* MnCo$_{10}$Fe$_{3}$ (space group P3m1): r2SCAN computed band gap 0.0 eV
* Zr$_{2}$N (space group P4$_{2}$/mnm), +2.4% uniaxial deformation along [001]: PET-OMAD-S (machine-learned potential) volume 16 Å³/atom
* VHfSiO$_{6}$ (space group P3m1), under 10 GPa pressure: LDA volume 9 Å³/atom
* TaFePb$_{2}$O$_{6}$ (space group Pmm2), +2% biaxial strain parallel to (010), zero out-of-plane strain: PBE (remark: not the ground state) net magnetic moment 0.5 μB/atom
* ordered ZnS$_{0.5}$Se$_{0.5}$ (space group P3m1), +1.6% biaxial strain parallel to (0001), zero out-of-plane strain: PBEsol hole mass (harmonic mean over directions) 0.325 m_e, energy relative to the unstrained cell 4.905 meV/atom, mean in-plane stress, positive in tension 2.504 GPa
* ordered Hf$_{0.5}$Ti$_{0.5}$N (space group P4/mmm): PET-OMat-S (machine-learned potential) elastic constant C44 111.7 GPa, Poisson's ratio (Hill average) 0.271, longitudinal speed of sound in a polycrystal 6.772 km/s, transverse speed of sound in a polycrystal 3.795 km/s, elastic Debye temperature 569.3 K
* ZnSiO$_{3}$ (space group Ibam), starting from the C2/c structure: SevenNet-0 (machine-learned potential) volume 14 Å³/atom; vs experiment: ZnSiO3 (C2/c): volume = 11.05 Å³/atom (diffraction)
* NiCuAl2 (space group P4/mmm): PBEsol density of states within about 0.2 eV of the Fermi level 0.221 states/eV per atom, mean Fermi velocity 9.342 10⁵ m/s, shear modulus (Hill average) 69.40 GPa, Young's modulus (Hill average) 180.7 GPa, elastic constant C11 200.2 GPa, elastic constant C12 128.1 GPa